{"formula": "C15 PbAu₂", "case": "+2% biaxial strain in the (001) plane, other dimensions held", "xc": "GGA-PBEsol", "remark": "doubtful", "E(ε) − E(0) [meV per atom]": 11.31}
{"formula": "NbSi₃C₄", "sg": "P4̄m2, no. 115", "xc": "GGA-PBEsol", "average DOS within approximately ±0.2 eV of the Fermi level [states/eV per atom]": 0.342, "arithmetic mean of the Voigt and Reuss shear moduli [GPa]": 94.02, "Young's modulus (Voigt–Reuss–Hill average) [GPa]": 245.4, "second-order elastic constant C11 [GPa]": 416.4, "second-order elastic constant C12 [GPa]": 52.29, "second-order elastic constant C13 [GPa]": 152.8}
{"formula": "fluorite-type In₂Au", "xc": "WC", "average DOS within approximately ±0.2 eV of the Fermi level [states/eV per atom]": 0.350, "average band velocity magnitude at EF [10⁵ m/s]": 11.60}
{"formula": "alpha-HgI₂", "xc": "GW (G0W0 from PBE)", "calculated direct band gap [eV]": 2.024, "measured": "band gap 2.1 eV (red tetragonal, 300 K)"}
{"formula": "MnMgS₂", "sg": "P4̄m2, no. 115", "xc": "AM05+U", "total magnetic moment per atom [μB/atom]": 0.0}
{"formula": "zinc-blende CdS", "sg": "F-43m", "xc": "GGA-PBE", "lattice parameter a [Å]": 5.936, "volumetric mass density [g/cm3]": 4.588, "mean nearest-neighbour distance [Å]": 2.570, "shortest S nearest-neighbour distance [Å]": 2.570, "longest S bond length in the first coordination shell [Å]": 2.570, "measured": "a = 5.832 Å (X-ray diffraction), density 4.82 g/cm³ (cubic)"}
{"formula": "WMoO6", "sg": "P21/m", "case": "+3% biaxial strain in the (001) plane, other dimensions held", "xc": "PBE0@PBE", "calculated direct band gap [eV]": 4.752}
{"formula": "MoZrS₄", "sg": "P6̄m2, no. 187", "case": "-1.6% uniaxial strain along [0001]", "xc": "PBE+D3(BJ)", "E(ε) − E(0) [meV per atom]": 1.130, "axial stress under uniaxial loading (tensile positive) [GPa]": -1.036}
{"formula": "Ta2S5", "sg": "I4/mmm", "xc": "RPBE", "remark": "doubtful: it includes the strain energy of another functional's geometry", "relative total energy (Pmm2 phase taken as zero) [meV per atom]": 28.73}
{"formula": "CsSrF3", "sg": "Pm-3m", "xc": "GGA-PBE", "volumetric mass density [g/cm3]": 4.087, "mean nearest-neighbour distance [Å]": 2.616, "lattice parameter a [Å]": 4.831, "average distance from the Sr site to its 6 nearest neighbors [Å]": 2.416, "measured": "a = 4.75 Å"}
{"formula": "ordered Ga₀.₂₅Al₀.₇₅N", "sg": "Cm, no. 8", "case": "-1.5% biaxial strain in the (001) plane", "xc": "HSE06@PBE", "calculated bandgap [eV]": 5.0, "measured": "Ga0.25Al0.75N (alloy, wurtzite, P63mc): band gap 5.25 eV (film, 300 K, deep-UV photoluminescence)"}
{"formula": "Cr2CN", "sg": "R-3m", "case": "spins ferromagnetic", "xc": "LDA", "total magnetic moment per atom [μB/atom]": 0.7}